MnB4 (space group P21/c) | HSE06+D3 | second-order elastic constant C33: 582 GPa | second-order elastic constant C44: 278 GPa | second-order elastic constant C66: 289 GPa
thenardite-type Cd2SiO4 | DFT-LDA | second-order elastic constant C33: 307 GPa | second-order elastic constant C44: 22.8 GPa | second-order elastic constant C66: 43.0 GPa
LaPO4 (space group P21/c) | RPBE | second-order elastic constant C33: 102 GPa | second-order elastic constant C44: 37.6 GPa | second-order elastic constant C66: 40.7 GPa
rock-salt AgCl (space group Fm-3m) | AM05 | second-order elastic constant C33: 64.7 GPa | second-order elastic constant C44: 5.5 GPa | second-order elastic constant C66: 5.5 GPa; vs experiment: C44 6.2 GPa (295 K)
CuMnO2 (space group C2/m) | B3LYP | second-order elastic constant C33: 355 GPa | second-order elastic constant C44: 31.4 GPa | second-order elastic constant C66: 45.3 GPa
InSb | HSEsol | second-order elastic constant C33: 71.4 GPa | second-order elastic constant C44: 33.6 GPa | second-order elastic constant C66: 33.6 GPa; vs experiment: C44 30.2 GPa (single crystal, 300 K)
BaV2O6·H2O (space group P212121) | AM05 | second-order elastic constant C33: 25.0 GPa | second-order elastic constant C44: 11.0 GPa | second-order elastic constant C66: 23.2 GPa
antifluorite Na2S | HSE06+D3 | second-order elastic constant C33: 62.8 GPa | second-order elastic constant C44: 21.1 GPa | second-order elastic constant C66: 21.1 GPa; vs experiment: C44 21.3 GPa (antifluorite)
rock-salt YbS (space group Fm-3m) | revPBE+D3 | second-order elastic constant C33: 203 GPa | second-order elastic constant C44: 39.0 GPa | second-order elastic constant C66: 39.0 GPa
Cr2GeC MAX phase (space group P63/mmc) | SCAN | second-order elastic constant C33: 230 GPa | second-order elastic constant C44: 100 GPa | second-order elastic constant C66: 79.4 GPa
eta-Ti4Ni2O | HSE06+D3 | second-order elastic constant C33: 363 GPa | second-order elastic constant C44: 128 GPa | second-order elastic constant C66: 128 GPa
rhombohedral Sb (space group R-3m) | revPBE+D3 | second-order elastic constant C33: 64.3 GPa | second-order elastic constant C44: 57.4 GPa | second-order elastic constant C66: 44.2 GPa; vs experiment: C33 42.7 GPa (trigonal, single crystal, 298 K, adiabatic), C44 39.6 GPa (trigonal, single crystal, 298 K), C66 34.2 GPa (single crystal, 298 K)
CrOCl (space group Pmmn) | optB86b-vdW | second-order elastic constant C33: 30.8 GPa | second-order elastic constant C44: 13.5 GPa | second-order elastic constant C66: 43.9 GPa
AlB2-type TaB2 | PBE+D3 | second-order elastic constant C33: 468 GPa | second-order elastic constant C44: 231 GPa | second-order elastic constant C66: 245 GPa
alpha-LiAlSi2O6 | HSEsol | second-order elastic constant C33: 287 GPa | second-order elastic constant C44: 103 GPa | second-order elastic constant C66: 87.3 GPa
forsterite (Mg2SiO4) (space group Pnma) | r²SCAN0 | second-order elastic constant C33: 352 GPa | second-order elastic constant C44: 88.6 GPa | second-order elastic constant C66: 73.3 GPa